Computed values

[r²SCAN+U+rVV10] I6Mn2V in Pnnm, no. 58: cell volume per atom = 33.4 Å^3/atom
[r2SCAN] C15 Cr2Ti: theoretical density = 6.35 g/cc, formation energy ΔE_cp relative to the most competing phases = 82 meV/atom, cohesive energy = 3.80 eV per atom, density of states at the Fermi energy = 0.46 per eV per atom
[r2SCAN] NaNbO6SrV in Fdd2, no. 43: cell volume per atom = 11.9 Å^3/atom
[r2SCAN] AlBO3 (aluminum orthoborate) in C2/c, no. 15: bulk modulus = 233 GPa; vs experiment: AlBO3 (R-3c): bulk modulus = 207.2 GPa (synchrotron powder XRD in a diamond anvil cell at room temperature)
[PET-MAD, harmonic, on a structure that the potential relaxed and DFT didn't] AlZr3N5 in C2/m: MLIP-predicted lowest ω_opt(Γ) (< 0 if imaginary) = 82 1/cm, MLIP highest zone-center phonon frequency without the non-analytical correction = 823 1/cm, phonon ω_min over cell-doubling q (ML potential, < 0 if imaginary) = 48 1/cm, most negative phonon frequency (MLIP, 0 if no imaginary modes) = 0 1/cm, MLIP maximum phonon frequency = 833 1/cm, ⟨ω_ph⟩ (ML potential) = 398 1/cm
[r2SCAN] SrTa2H7 in I41md: bulk modulus = 105 GPa
[r2SCAN] Ba3MoTc2O9 in P63/mmc: largest local moment = 1.32 μ_B, spontaneous magnetization = 0.00 T, absolute spin polarisation at the Fermi level = 0.00 %
[r2SCAN] MnGeN2 (manganese germanium nitride) in Pna21, no. 33: largest local moment = 3.86 μ_B, spontaneous magnetization = 0.00 T, magnetic energy difference ΔE = E_other − E_FM (lowest-energy other order) = -224 meV per magnetic atom; vs experiment: ordered moment = 3.5 μB (for Mn, 298 K)
[r2SCAN] B2O3 (boric oxide) in Cmc21, no. 36, (310) face: γ_surf = 0.70 J/m2; vs experiment: B2O3 (phase not stated): mean surface energy = 0.096 J/m² (solid)
[r2SCAN] quasi-skutterudite Ca3Rh4Sn13: cell volume per atom = 23.2 Å^3/atom
[r2SCAN] CuIn5Sr in P4bm, no. 100: net magnetic moment μ = 0.00 Bohr magnetons per atom
[r²SCAN+U] MnO5ScTi in P4mm, no. 99: heat of formation = -2.86 eV per atom